* C1 Si7 (No. 115): r²SCAN cell parameter a 3.648 angstrom, unit-cell parameter c 10.43 angstrom
* Hf1 N3 Ti2 (No. 164), C replacing N (next to 6 Ti), 1 out of 12: PBEsol cell parameter a 3.068 angstrom, unit-cell parameter c 7.430 angstrom, average of the 6 shortest interatomic distances from the doping site 2.103 angstrom, lattice volume change on a per-atom basis 0.645 %
* ordered Cd0.75Zn0.25Se (No. 215), In replacing Zn, 1 out of 4: PBEsol cell parameter a 6.026 angstrom, average of the 4 shortest interatomic distances from the doping site 2.649 angstrom, lattice volume change on a per-atom basis 2.597 %
* antifluorite Rb2Te (Fm-3m): r²SCAN cell parameter a 8.555 angstrom [expt.: a = 8.49 Å (powder)]
* As1 B6 (No. 166), Ge replacing B (next to 6 B), 1 out of 24: PBE cell parameter a 6.215 angstrom, unit-cell parameter c 12.25 angstrom, average of the 6 shortest interatomic distances from the doping site 2.121 angstrom, lattice volume change on a per-atom basis 4.972 %
* ordered W0.75Mo0.25Se2 (No. 187), Fe replacing W (site 2 of 2), 1 out of 9: rev-vdW-DF2 cell parameter a 3.300 angstrom, unit-cell parameter c 26.06 angstrom, average of the 6 shortest interatomic distances from the doping site 2.454 angstrom, lattice volume change on a per-atom basis -0.512 %
* C2 Ca1 O6 Sr1 (No. 26): PBE cell parameter a 5.313 angstrom, unit cell dimension b 6.468 angstrom, unit-cell parameter c 7.428 angstrom [expt.: a = 5.214, b = 6.43, c = 7.301 Å (diffraction, on the paper's own axes)]
* ordered ZrS1.5Se0.5 (No. 156): PBE+D3(BJ) cell parameter a 3.656 angstrom, unit-cell parameter c 11.56 angstrom